Calculated properties

hexagonal CaBi in #194 by r2SCAN+rVV10 → reflectance dip wavelength 560 nm, reflectivity at the dip 34 %
orthorhombic Hf3Co4Si4 in #71 by r2SCAN → plasma energy ħω_p 2.43 eV, rms Fermi velocity ⟨v_F²⟩^(1/2) 2.70 ×10⁵ m/s, bulk resistivity × electron mean free path 24.4 ×10⁻¹⁶ Ω m², ħω_p,min 1.67 eV, plasma frequency along the direction where it is highest 3.13 eV, ρλ product along the best axis 15.5 ×10⁻¹⁶ Ω m²
monoclinic BaSr2In2As4 in #12 by r2SCAN+rVV10 → stiffness coefficient c11 82.0 GPa, stiffness coefficient c12 24.6 GPa, stiffness coefficient c13 13.3 GPa, stiffness coefficient c22 88.9 GPa, stiffness coefficient c23 25.7 GPa, stiffness coefficient c33 72.7 GPa
MoH5C9O3F3 in P1 by r2SCAN+rVV10 → formation energy relative to the convex hull 400 meV atom⁻¹, atomisation energy per atom 5.24 eV per atom, D_calc 2.16 g/cm^3
B-phase vanadium(IV) oxide by r2SCAN+U → compression modulus 178 GPa [experiment: VO2 (C2/m): bulk modulus = 129.1 GPa (nanostructure, X-ray diffraction in a diamond anvil cell)]
RbNa2HgF8 in P-1 by r2SCAN → number of electrons in occupied 4p states per Rb atom 6.0, DOS-weighted average of E − E_VBM over occupied Rb 4p states -6.95 eV, number of electrons in occupied 5d states per Hg atom 9.2, DOS-weighted average of E − E_VBM over occupied Hg 5d states -5.37 eV, number of electrons in occupied 2p states per F atom 5.6, DOS-weighted average of E − E_VBM over occupied F 2p states -1.64 eV
orthorhombic La3CuO6 in #36 by r2SCAN → number of electrons in occupied 2p states per O atom 4.8, DOS-weighted average of E − E_VBM over occupied O 2p states -1.97 eV
trigonal ScPt3Zn2 in #164 by r2SCAN → unscreened Drude plasma frequency ħω_p 5.52 eV, smallest principal Drude plasma energy ħω_p 4.78 eV, lowest plasmon frequency 12.57 eV, Q_LSP (−ε′/ε″) at 633 nm 0.76, αs (opaque sample) 34 %, luminous transmittance T_lum for a 10 nm thin film 39 %
monoclinic Sc3Ir7P4 in #12 by r2SCAN (remark: metallic, and in good metals electrons carry most of the heat) → B/G 2.34, longitudinal sound velocity 5.26 km/s, shear wave velocity 2.74 km/s, mean sound speed 3.07 km/s, characteristic Debye temperature Θ 372 K, minimum lattice thermal conductivity 0.99 W/m-K
V2O(PO4)2 in Pnma by HSE06 → calculated direct gap Eg^dir 2.58 eV
orthorhombic VGe in #63 by r2SCAN → plasma energy ħω_p 2.13 eV, rms Fermi velocity ⟨v_F²⟩^(1/2) 2.58 ×10⁵ m/s, bulk resistivity × electron mean free path 29.2 ×10⁻¹⁶ Ω m², ħω_p,min 0.99 eV, plasma frequency along the direction where it is highest 3.20 eV, ρλ product along the best axis 13.1 ×10⁻¹⁶ Ω m²
monoclinic C8H24N7Ta in #12 by r2SCAN+rVV10 → number of electrons in occupied 5d states per Ta atom 2.9, DOS-weighted average of E − E_VBM over occupied Ta 5d states -3.72 eV, number of electrons in occupied 2p states per C atom 3.1, DOS-weighted average of E − E_VBM over occupied C 2p states -5.80 eV, number of electrons in occupied 2p states per N atom 3.5, DOS-weighted average of E − E_VBM over occupied N 2p states -4.56 eV
tetragonal KTl2NpF8 in #119 by r2SCAN → μ_Np 1.84 μ_B
triclinic C26H16N2S2 in #2 by r2SCAN+rVV10 → electron effective mass for density of states calculations 4.0 mₑ, electron effective density of states (Nc) at room temperature 2e+20 cm^-3, energy difference between the first and second conduction bands 0.46 eV, effective hole mass 1.5 mₑ, valence band DOS mass 8.1 mₑ, 300 K effective density of valence-band states NV 5.8e+20 cm^-3
monoclinic Y4Co2Zn3 in #10 by r2SCAN → formation energy per atom -0.24 eV per atom
NaAuP in C2/m by r2SCAN → plasma energy ħω_p 1.49 eV, rms Fermi velocity ⟨v_F²⟩^(1/2) 5.94 ×10⁵ m/s, bulk resistivity × electron mean free path 138 ×10⁻¹⁶ Ω m², ħω_p,min 0.70 eV, plasma frequency along the direction where it is highest 2.37 eV, ρλ product along the best axis 58.9 ×10⁻¹⁶ Ω m²